Formula; Symmetry; System; Method; Remark; Result; experimental value
MoReTe4; P-6m2, no. 187; -; GGA-PBE; doubtful: it includes the strain energy of another functional's geometry; formation energy from the elements 0.06 eV/atom; -
ordered Cd0.25Hg0.75Se; P-43m, no. 215; -1% biaxial strain in the (001) plane; DFT-LDA; -; lowest Γ-point phonon frequency excluding acoustic modes (imaginary reported as negative) 16.52 cm^-1; -
TaVS5; I4mm, no. 107; at 4.5 GPa; GGA-PBE; -; calculated Eg 0.00 eV; -
ordered Ta0.5Nb0.5N; Pm, no. 6; -; PET-OMAD-S (machine-learned potential); -; "G_VRH 194.9 GPa; modulus of elasticity (Hill average) 482.2 GPa; Poisson's ratio (Voigt–Reuss–Hill average) 0.237; aggregate compressional wave velocity VP 6.935 km/s; speed of sound (shear waves, polycrystal) 4.070 km/s; ΘD (elastic) 610.5 K"; -
t-HfO2; -; +3% shear strain between [100] and [001]; GGA-PBE; -; lowest Γ-point phonon frequency excluding acoustic modes (imaginary reported as negative) 49.08 cm^-1; -
WMoSe4; P-6m2; +1.5% biaxial strain in the (0001) plane; PET-OMAD-S+D3(BJ) (machine-learned potential); without LO-TO splitting; highest optical phonon frequency at Γ 351 cm^-1; -
TiNbSi2; Immm; -; GGA-PBEsol; -; largest Si–ligand distance in the first coordination shell 2.941 Å; -
ZnO; R-3m, no. 166; on the lattice of NiO; GGA-PBEsol; -; bulk modulus B0 301 GPa; unstrained ZnO (P63mc): bulk modulus = 144.7 GPa (optical interferometry)
ordered InP0.6As0.4; I-4m2, no. 119; -; HSE03; -; calculated min. direct gap 0.595 eV; InP0.6As0.4 (alloy, F-43m): band gap = 0.93 eV (film, 4 K, photoluminescence)
W3MoSe8; Pmm2; -; SevenNet-l3i5+D3(BJ) (machine-learned potential); -; mean atomic volume 20.0 Å^3/atom; -
corundum-type In2O3; R-3c, no. 167; -; PET-OMat-S (machine-learned potential); -; mean atomic volume 13.3 Å^3/atom; volume = 12.61 Å³/atom (diffraction)
K2IrMoO6; P4/mmm, no. 123; -; vdW-DF-cx; -; "DOS within ~0.2 eV of EF 0.440 states/eV per atom; spin polarisation of the electronic states near the Fermi level 9.88 %; max. atomic spin moment ms 0.290 Bohr magnetons"; -
Pt3NiGe2Si2; Pm, no. 6; -1.5% biaxial strain in the (001) plane; GGA-PBEsol; -; mean atomic volume 14.6 Å^3/atom; -
TaCrN2; Imm2; -; PW91; -; "DOS within ~0.2 eV of EF 0.526 states/eV per atom; average Fermi velocity 2.160 10⁵ m/s; spin polarisation of the electronic states near the Fermi level 67.65 %; max. atomic spin moment ms 0.993 Bohr magnetons"; -
cubic ReO3; Pm-3m; -; r²SCAN; -; mean atomic volume 13.4 Å^3/atom; volume = 13.02 Å³/atom (diffraction)
ZnSe; -; -; r²SCAN+D4; -; mean atomic volume 22.5 Å^3/atom; volume = 22.55 Å³/atom (diffraction)